| crystal | space group | system | measured | theory | remark | result |
|---|---|---|---|---|---|---|
| Ba2SiS4 (barium thiosilicate) | Ama2 | - | Ba2SiS4 (orthorhombic, Pnma): density = 3.93 g/cm³ (X-ray density) | r2SCAN | - | a-axis lattice constant 10.15 angstrom; unit-cell parameter b 10.65 angstrom; unit cell dimension c 7.405 angstrom; ρ 3.578 g/cc; average nearest-neighbour interatomic distance 2.382 angstrom; mean shortest distance from S to any other atom 2.138 angstrom |
| zinc metagermanate | Pnma | B on the Zn site, 1 of 8 replaced | - | r2SCAN | - | a-axis lattice constant 5.154 angstrom; unit-cell parameter b 7.365 angstrom; unit cell dimension c 4.982 angstrom; average bond length at the dopant site (4 nearest neighbors) 1.648 angstrom; relative variation of the volume per atom 1.989 % |
| MgO2 | Pa-3 | Ti substituting for Mg, 1 in 16 | - | HSE06 | - | a-axis lattice constant 4.845 angstrom; average bond length at the dopant site (6 nearest neighbors) 2.102 angstrom; relative variation of the volume per atom 0.730 % |
| Pt4Zn3Ga | Fmmm | - | - | r2SCAN | - | a-axis lattice constant 5.684 angstrom; unit-cell parameter b 5.687 angstrom; unit cell dimension c 14.13 angstrom; ρ 15.21 g/cc; average nearest-neighbour interatomic distance 2.666 angstrom; average distance from Zn to its 12 nearest neighbors 2.735 angstrom |
| α-PbO2-type tin dioxide | - | - | a = 4.714, b = 5.727, c = 5.214 Å (powder, X-ray diffraction, on the paper's own axes) | r2SCAN | - | a-axis lattice constant 4.732 angstrom; unit-cell parameter b 5.743 angstrom; unit cell dimension c 5.238 angstrom |
| Ru6CoAg | P4/mmm | Pd_Co center, 1 in every 4 substituted | - | r2SCAN | - | a-axis lattice constant 3.788 angstrom; unit cell dimension c 7.608 angstrom; average bond length at the dopant site (12 nearest neighbors) 2.687 angstrom; relative variation of the volume per atom 1.100 % |
| MnSe (manganese selenide) | Pmm2 | Ga_Mn center (7-fold site), 1 in every 12 substituted | - | r2SCAN | - | a-axis lattice constant 3.757 angstrom; unit-cell parameter b 11.46 angstrom; unit cell dimension c 6.444 angstrom; average bond length at the dopant site (7 nearest neighbors) 2.777 angstrom; relative variation of the volume per atom -2.925 % |
| alpha-GeTe | R3m | - | a = 4.19, c = 10.6 Å (rhombohedrally distorted NaCl type) | r2SCAN | - | a-axis lattice constant 4.188 angstrom; unit cell dimension c 11.03 angstrom |
| ordered Rb1.5K0.5NaBi | P3m1 | Se_Bi center (site 1 of 2), 1 in every 8 substituted | - | r2SCAN | - | a-axis lattice constant 5.781 angstrom; unit cell dimension c 11.70 angstrom; average bond length at the dopant site (3 nearest neighbors) 3.334 angstrom; relative variation of the volume per atom -0.719 % |
| tialite (aluminum titanate) | - | Pd_Al center, 12.5% Pd substitution | - | HSE06 | - | a-axis lattice constant 3.614 angstrom; unit-cell parameter b 9.407 angstrom; unit cell dimension c 9.808 angstrom; average bond length at the dopant site (6 nearest neighbors) 2.069 angstrom; relative variation of the volume per atom 3.148 % |
| LiH2SeI | Pmma | Sb_Se center, 1 in every 8 substituted | - | PBEsol | - | a-axis lattice constant 7.259 angstrom; unit-cell parameter b 4.239 angstrom; unit cell dimension c 6.636 angstrom; average bond length at the dopant site (2 nearest neighbors) 1.720 angstrom; relative variation of the volume per atom 1.197 % |
| ZnWF6 | R-3 | Nb_W center, 1 in every 4 substituted | - | r2SCAN | - | a-axis lattice constant 5.040 angstrom; unit cell dimension c 14.20 angstrom; average bond length at the dopant site (6 nearest neighbors) 1.973 angstrom; relative variation of the volume per atom 0.961 % |
| Ca2Ni2Ge | C2/c | - | - | r2SCAN | - | a-axis lattice constant 9.120 angstrom; unit-cell parameter b 5.516 angstrom; unit cell dimension c 7.654 angstrom; ρ 4.756 g/cc; average nearest-neighbour interatomic distance 2.595 angstrom; conventional unit cell angle β 101.5 ° |
| Ca2RhPd3Ge4 | P-4m2 | Li substituting for Pd (5-fold site), 16.7% Li | - | r2SCAN | doubtful: the k-mesh, or the interpolation on it, may be too coarse | a-axis lattice constant 4.156 angstrom; unit cell dimension c 10.63 angstrom |
| Ba2AuS3 | C2/m | Cu substituting for Au, 1 in 5 | - | PBEsol | - | a-axis lattice constant 6.498 angstrom; unit-cell parameter b 15.34 angstrom; unit cell dimension c 4.254 angstrom; average bond length at the dopant site (4 nearest neighbors) 2.328 angstrom; relative variation of the volume per atom -1.003 % |
| ordered W1.5Mo1.5Pt | P-4m2 | - | - | PBEsol | - | a-axis lattice constant 3.938 angstrom; unit cell dimension c 7.846 angstrom; ρ 16.78 g/cc; average nearest-neighbour interatomic distance 2.778 angstrom; average distance from Mo to its 12 nearest neighbors 2.780 angstrom |